Calculated properties

Within r2SCAN, Sc₇Zr₁₁HgB₃₄Bi (P3m1, No. 156) is found to have an average volume per atom of 11.0 Å3/atom. Within r2SCAN, YBi(BO₃)₂ (Pmn2₁, No. 31) is found to have an average volume per atom of 11.2 Å3/atom. D011 NiAl₃ was studied in r2SCAN, where its average volume per atom equals 14.3 Å3/atom. Mg₄InGa₇Te₁₆ (P4̄, No. 81) was studied in r2SCAN, where its average volume per atom equals 33.2 Å3/atom. Within r2SCAN, W₈Ir₂PtC₇ (P6̄m2, No. 187) is found to have an average volume per atom of 11.5 Å3/atom. Within r²SCAN+rVV10, Na₃Bi₃Se₄S₂ (P3̄m1, No. 164) is found to have an average volume per atom of 25.3 Å3/atom. Within r2SCAN, Al₈OsW₁₁O₄₈ (P2, No. 3) is found to have an average volume per atom of 15.3 Å3/atom. Nd₅GaGe₂O₁₃ (P2₁/m, No. 11) was studied in r2SCAN, where its average volume per atom equals 14.2 Å3/atom. TaO(AsO₄) (Cmc2₁, No. 36) was studied in r2SCAN, where its average volume per atom equals 15.6 Å3/atom. KGe₃₀MoTe₈Se₂₄ (Cm, No. 8) was studied in r²SCAN+rVV10, where its average volume per atom equals 24.6 Å3/atom. Within r²SCAN+rVV10, Sr5Bi2Te2 (P21/c) is found to have an average volume per atom of 37.3 Å3/atom. Ba2Sc12Pd10CuSb12S2 (Pmm2) was studied in r2SCAN, where its average volume per atom equals 22.6 Å3/atom. WAl12 (Im-3) was studied in PBEsol, where its average volume per atom equals 16.5 Å3/atom. Y10Pt5Sb (P4/nbm) was studied in r2SCAN, where its average volume per atom equals 24.9 Å3/atom. Li3TlGa2O6 (Cmc21) was studied in r²SCAN+rVV10, where its average volume per atom equals 11.2 Å3/atom. Sr₉Bi₂Te₆ (P2₁/c, No. 14) was studied in r²SCAN+rVV10, where its average volume per atom equals 38.6 Å3/atom. Within r2SCAN, KSc17Se25 (Cm) is found to have an average volume per atom of 26.3 Å3/atom. Experimentally, KCoO2 (P4/nmm) has a volume of 14.36 Å³/atom (diffraction). KCoO₂ (P4/nmm, No. 129) was studied in r²SCAN+U, where its average volume per atom equals 14.3 Å3/atom. Within rev-vdW-DF2, NdYC (R3̄m, No. 166) is found to have an average volume per atom of 23.8 Å3/atom. Within r2SCAN, W₄ReSi₁₀ (I4/mmm, No. 139) is found to have an average volume per atom of 13.3 Å3/atom. Within r2SCAN, Sc₂Zr₅N₈ (R3̄m, No. 166) is found to have an average volume per atom of 12.2 Å3/atom. KHg₄In₂ (I4/mmm, No. 139) was studied in r2SCAN, where its average volume per atom equals 27.4 Å3/atom. CrMoO6 (P21/m) was studied in r²SCAN+U+rVV10, where its average volume per atom equals 11.9 Å3/atom. Ca4Al2Sb2Se3 (C2/m) was studied in r2SCAN, where its average volume per atom equals 27.1 Å3/atom. Within r2SCAN, V₃AuC₂ (P3̄m1, No. 164) is found to have an average volume per atom of 11.3 Å3/atom. Within HSE06, LiGdSi₂N₄ (I4̄, No. 82) is found to have an average volume per atom of 11.1 Å3/atom. Ti₂₈Al₈C₂₁ (P3̄, No. 147) was studied in LDA, where its average volume per atom equals 11.5 Å3/atom. Er₂TeSe₂ (Immm, No. 71) was studied in r²SCAN+rVV10, where its average volume per atom equals 30.6 Å3/atom. Within r2SCAN, IrCu (P6₃/mmc, No. 194) is found to have an average volume per atom of 13.1 Å3/atom. Within r²SCAN+rVV10, LiAlC (R3̄m, No. 166) is found to have an average volume per atom of 12.4 Å3/atom. Within r2SCAN, Ti₃Au₂N₂ (P3̄m1, No. 164) is found to have an average volume per atom of 12.9 Å3/atom. Y₈O₇(O₂)₅ (P1̄, No. 2) was studied in r²SCAN+rVV10, where its average volume per atom equals 12.6 Å3/atom.